Calculated properties

Calculations on Co<sub>5</sub>CuLi<sub>4</sub>O<sub>12</sub> (#12) with r²SCAN+U shifted to the HSE06 gap yield an index of refraction at 589 nm for light polarized 7° from the c-axis of 2.14, a n (λ = 589 nm, E nearly ⊥ bc) of 2.57 and a refractive index at 589 nm for light polarized along b of 3.09.
Calculations on RhErGe (#62) with r²SCAN (remark: 4f levels left out) yield a calculated E<sub>g</sub> of 0.0 eV.
Calculations on Ni2Mn3V(PO4)6 (P1) with r²SCAN+U yield an elastic stiffness C45 of 4.2 GPa, an elastic stiffness C46 of -4.5 GPa and an elastic stiffness C56 of 14.1 GPa.
With r²SCAN+rVV10, we obtain for C<sub>14</sub>H<sub>15</sub>ClO<sub>2</sub>S (#2) an average QTAIM charge of C of 0.06 e, an average QTAIM charge of H of 0.04 e, an average QTAIM charge of O of -1.24 e, an average QTAIM charge of S of 1.36 e and an average QTAIM charge of Cl of -0.27 e.
With r²SCAN, we obtain for Al<sub>8</sub>Sc<sub>3</sub>Ca (#156) a Ca-3d N(E<sub>F</sub>) per eV per Ca atom of 0.54, a Sc-3d N(E<sub>F</sub>) per eV per Sc atom of 1.24 and an Al-3p N(E<sub>F</sub>) per eV per Al atom of 0.31.
With r²SCAN+U+rVV10, we obtain for CrSbBr<sub>6</sub> (#5) a hole mass 14° off the bc-plane normal of 1.5 mₑ, a b-axis hole effective mass of 3.7 mₑ and an effective mass of holes at 14° to the c-axis of 5.7 mₑ.
Calculations on MnSO<sub>4</sub>Cl (#15) with r²SCAN+U yield a Curie-Weiss temperature θ<sub>CW</sub> of 20 K.
With r²SCAN, we obtain for In<sub>2</sub>Ag<sub>6</sub>Mg (#136) a mean atomic volume of 18 Å^3/atom.
With r²SCAN, we obtain for Co<sub>2</sub>MnHf<sub>3</sub> (#123) a mean atomic volume of 16 Å^3/atom.
Calculations on Fe2Pd4Au3 (C2/m) with r²SCAN yield a d ln μ/d ln V of the magnetic moment μ of 0.25 and a bulk modulus of elasticity of 168 GPa.
Calculations on Dy3TmS6 (R-3) with HSE (remark: 4f levels left out) yield a calculated E<sub>g</sub> of 3.6 eV.
With r²SCAN+rVV10 shifted to the HSE06 gap, we obtain for C<sub>12</sub>H<sub>13</sub>N<sub>7</sub>O<sub>3</sub> (#2) a direct absorption edge (α = 1 μm⁻¹) of 3.41 eV, a calculated absorption edge offset above E<sub>g</sub> of 0.04 eV, a direct absorption edge (α = 10 μm⁻¹) of 4.56 eV, a direct optical absorption coefficient α at λ = 589 nm of 0.00 per μm and a theoretical maximum power conversion efficiency of a 0.5 μm thick solar cell from direct absorption of 1.2 %.
Calculations on LiThBiS (P4/nmm) with r²SCAN shifted to the HSE06 gap yield a long-wavelength refractive index of 3.79, an electronic dielectric constant of 14.4, a refractive index at 589 nm of 4.62, a birefringence in the long-wavelength limit of 0.322, a birefringence at 589 nm of 0.213 and a direct absorption edge (α = 1 μm⁻¹) of 1.08 eV.
With HSE, we obtain for AuMn<sub>5</sub>S<sub>8</sub> (#216) a calculated E<sub>g</sub> of 0.0 eV.
Calculations on BaIn2Ga4 (Immm) with r²SCAN yield a worst-axis resistivity scaling figure of merit ρ<sub>0</sub> × λ of 34.8 ×10⁻¹⁶ Ω m².
With r²SCAN, we obtain for V2SiC (P63/mmc) an electric field gradient V<sub>zz</sub> at C of -0.05 ×10²¹ V/m² and a (V<sub>xx</sub> − V<sub>yy</sub>)/V<sub>zz</sub> at the C site of 0.00.
With r²SCAN, we obtain for MgTa2N3 (P63/mcm) a density of electronic states at ε<sub>F</sub> of 0.004 per eV per atom.
With r²SCAN+rVV10, we obtain for CsYSnI6 (P312) an energy spacing of the two uppermost valence bands of 0.78 eV.
Experimentally, GaAgS2 (Pna21) has a band gap of 2.7 eV (nanostructure, 295 K, optical absorption). Calculations on orthorhombic GaAgS<sub>2</sub> with GW (G₀W₀@r²SCAN) yield a calculated lowest direct bandgap of 2.52 eV, a QP renormalization factor Z<sub>VBM</sub> of 0.77, a CBM quasiparticle weight Z of 0.80, a calculated energy gap including spin-orbit interaction of 2.51 eV and a calculated minimum direct band gap with spin-orbit coupling of 2.51 eV.
With r²SCAN, we obtain for SnZrSrRaO<sub>6</sub> (#216) an energy spacing of the two uppermost valence bands of 0.00 eV.
Calculations on Pt<sub>5</sub>Ti<sub>4</sub>Mg (#123) with r²SCAN yield a DOS at E<sub>F</sub> with SOC of 0.48 per eV per atom and a cohesive energy including spin-orbit coupling of 5.57 eV atom⁻¹.
With r²SCAN, we obtain for Pd<sub>8</sub>TeSe<sub>2</sub> (#12) a bare Drude plasma energy of 3.49 eV, a minimum unscreened plasma energy over polarizations of 2.56 eV, a −ε′/ε″ (633 nm) of 0.18, an α<sub>s</sub> (opaque sample) of 42 %, a daylight transmittance of a 10 nm film of 28 % and a width of the hyperbolic region of 0.00 eV.
With r²SCAN, we obtain for Ga<sub>6</sub>Co<sub>5</sub>Mn (#71) a mean atomic volume of 12 Å^3/atom.
With r²SCAN+rVV10, we obtain for InPbNaCl<sub>6</sub> (#163) an electron occupation of the 6s subshell per lead atom of 2.0, a Pb 6s-band center vs. VBM (occupied states) of -5.81 eV, an electron occupation of the 6p subshell per lead atom of 1.2, an electron occupation of the 5s subshell per indium atom of 0.8, an In 5s-band center vs. VBM (occupied states) of -6.34 eV and an electron occupation of the 5p subshell per indium atom of 1.4.